We ran AM05 on monoclinic SSe₄Sn₅ (C2/m) and found that its volume is 25.8 Å³ per atom.
We ran r2SCAN+rVV10 on WC-type hafnium monosulfide (P6̄m2) and found that its volume is 17.0 Å³ per atom.
When cubic LiMgPtSb (lithium magnesium platinum antimonide) (F4̄3m) is calculated with r2SCAN+SOC, the volume is 17.0 Å³ per atom.
When trigonal TiTa₃Nb₂C₆ (titanium tantalum niobium carbide) (P3m1) is calculated with r2SCAN, the volume is 11.0 Å³ per atom.
When SrPb5Te6 (C2/m) is calculated with HSE06, the volume is 35.2 Å³ per atom.
We ran PBEsol on cubic CaLiYIn intermetallic (F4̄3m) and found that its volume is 26.1 Å³ per atom.
We ran MACE-MPA-0 (machine-learned potential) on rhombohedral As₂Ga₃In₂P₃ (R3m) and found that its volume is 24.3 Å³ per atom.
We ran optB86b-vdW on TiZrGe (Ima2) and found that its volume is 18.1 Å³ per atom.
We ran AM05 on LiSrP (P-6m2) (+2.4% biaxial strain in the (11-20) plane) and found that its volume is 23.1 Å³ per atom.
When tetragonal Cu₃ZnAl₂ intermetallic (P4/mmm) is calculated with GAM, the volume is 13.4 Å³ per atom.
Measurements on unstrained Ta3Sn (Pm-3n) find a volume of 18.36 Å³/atom (diffraction). We ran HSE06 on Ta3Sn (Pm-3n) (-1.2% biaxial strain in the (001) plane) and found that its volume is 18.2 Å³ per atom.
We ran r2SCAN on tetragonal Ge₂HfO₈Zr (I4̄m2) (-1.5% biaxial strain in the (100) plane) and found that its volume is 11.4 Å³ per atom.
When monoclinic Cd₄SSe₃ (Pm) is calculated with Stillinger-Weber (force field), the volume is 27.0 Å³ per atom.
We ran r2SCAN on orthorhombic magnesium orthotitanate (Mg₂TiO₄) (Pbam) and found that its volume is 10.2 Å³ per atom.
We ran PET-MAD-S 1.6 (machine-learned potential) on tetragonal BaFSe₂Y (P4/mmm) (-1% biaxial strain in the (001) plane) and found that its volume is 26.9 Å³ per atom.
We ran r2SCAN on monoclinic Pt₂CoNi intermetallic (C2/m) and found that its volume is 13.5 Å³ per atom.
When tetragonal MoPtAl₂ intermetallic (P4/mmm) is calculated with rSCAN, the volume is 14.6 Å³ per atom.
In the lab, Pd3Sn (Pm-3m) shows a volume of 15.71 Å³/atom (diffraction). When atokite (Pd₃Sn) is calculated with PBEsol, the volume is 15.7 Å³ per atom.
We ran PBEsol on orthorhombic NbCuZn intermetallic (Cmcm) and found that its volume is 14.2 Å³ per atom.
When monoclinic AsS₂ (C2) is calculated with rVV10, the volume is 23.7 Å³ per atom.
We ran r2SCAN+rVV10 on rhombohedral GaIn₄P₂Sb₃ (R3m) and found that its volume is 29.6 Å³ per atom.
Experiment gives Te (P3121) a volume of 33.99 Å³/atom (diffraction). We ran B1WC on trigonal tellurium (Te) (P3₁21) and found that its volume is 32.6 Å³ per atom.
Measurements on TaV2 (Fd-3m) find a volume of 15.29 Å³/atom (diffraction). When C15 TaV₂ is calculated with HSE06, the volume is 14.8 Å³ per atom.
In experiments on SiP (Cmc21), the volume is 20.64 Å³/atom (293 K, diffraction). When rhombohedral silicon phosphide (SiP) (R3̄m) is calculated with r2SCAN+D3(BJ), the volume is 20.2 Å³ per atom.
We ran TM on tetragonal Pd₂SSe (P4̄m2) and found that its volume is 19.9 Å³ per atom.
We ran GFN1-xTB (tight binding) on trigonal Pb₅SnTe₆ (lead tin telluride) (P3̄m1) and found that its volume is 29.3 Å³ per atom.
We ran r2SCAN on cubic ZrPtRuZn intermetallic (F4̄3m) and found that its volume is 15.7 Å³ per atom.
We ran vdW-DF2 on orthorhombic Ag₂LiNaSe₄Zn₂ (C222) and found that its volume is 32.5 Å³ per atom.
We ran SevenNet-l3i5+D3(BJ) (machine-learned potential) on rhombohedral H₃IO (R3m) (remark: doubtful: it relaxed to a cell whose proportions differ from the given one's by over 8%) and found that its volume is 16.5 Å³ per atom.
When tetragonal GeSi₅ (I4̄m2) (at 1 GPa) is calculated with r2SCAN, the volume is 20.3 Å³ per atom.
When orthorhombic GeSi₃ (Pmmn) (+3% biaxial strain in the (001) plane) is calculated with MACE-MPA-0 (machine-learned potential), the volume is 21.7 Å³ per atom.
When CuInSe2 (I-42d) at ambient pressure is measured, the volume is 24.30 Å³/atom (293 K, diffraction). When monoclinic copper indium diselenide (CuInSe₂) (Pm) (at 0.5 GPa) is calculated with r2SCAN+D3(BJ), the volume is 22.9 Å³ per atom.